Al<sub>3</sub>Ga<sub>2</sub>P<sub>5</sub> (I-4m2) by HISS → theoretical minimum vertical band gap 2.618 eV
CdPb<sub>4</sub>S<sub>3</sub>Se<sub>2</sub> (I4mm), (110)-plane biaxial strain: +2.25%, cell clamped out of plane by PBEsol → theoretical minimum vertical band gap 0.530 eV
AuNCO (Cmcm) by PBE0 → theoretical minimum vertical band gap 2.752 eV
AgGaGeSe4 (I-4) by SG4 → theoretical minimum vertical band gap 1.222 eV [measured: Ag0.5Ga0.5Ge0.5Se2 (alloy, I-42d): band gap 1.85 eV (optical absorption)]
LiHfIrGe (F-43m), on the lattice of LiHfIrSn by MS2 → theoretical minimum vertical band gap 0.849 eV
Ba2SrPbSe4 (P2/m), +0.75% biaxial strain in the (001) plane by LDA (VWN) → theoretical minimum vertical band gap 2.138 eV
SnHgAg<sub>2</sub>S<sub>4</sub> (I-42m), uniaxial strain ε = +1% along [001] by HSE06 → theoretical minimum vertical band gap 1.021 eV, E<sub>strain</sub> 0.238 meV atom⁻¹, σ<sub>uniaxial</sub> (tensile > 0) 0.309 GPa [measured: unstrained SnHgAg2S4 (wurtzite-stannite, Pmn21): band gap 1.32 eV]
Lu<sub>2</sub>Ti<sub>2</sub>O<sub>7</sub> (lutetium titanate) (C2/m) by HSE06 → theoretical minimum vertical band gap 5.653 eV
In<sub>2</sub>BiCsBr<sub>6</sub> (R3) by GW (G0W0 from r2SCAN) → theoretical minimum vertical band gap 4.157 eV
HgAg<sub>2</sub>GeSe<sub>2</sub>Te<sub>2</sub> (Fmm2), uniaxial strain ε = +3% along [100] by HSE06 → theoretical minimum vertical band gap 0.466 eV, E<sub>strain</sub> 3.097 meV atom⁻¹, σ<sub>uniaxial</sub> (tensile > 0) 1.038 GPa
Pb<sub>3</sub>SnSe<sub>3</sub>Te (R3m) by PBEsol → theoretical minimum vertical band gap 0.800 eV
wurtzite LiF (P63mc) by HSE06 → theoretical minimum vertical band gap 9.949 eV [measured: LiF (Fm-3m): band gap 14.2 eV]
Na<sub>3</sub>H<sub>2</sub>F (Immm) by LDA → theoretical minimum vertical band gap 4.816 eV
PbBrI (R-3m), +2% biaxial strain in the (0001) plane by LDA → theoretical minimum vertical band gap 2.070 eV
orthorhombic tin(II) sulfide (Pnma), uniaxial ε_[010] = -2.25%, ε<sub>⊥</sub> = 0 by B3PW91 → theoretical minimum vertical band gap 2.159 eV [measured: unstrained SnS (orthorhombic layered Pmcn, Pnma): smallest direct gap 1.29 eV (300 K, polarised photoluminescence)]
Cd2Be3S3Se2 (Imm2) by GW (G0W0 from r2SCAN) (remark: doubtful: differences from other cells or methods may come from unequal k-meshes, smearings or other settings) → theoretical minimum vertical band gap 3.018 eV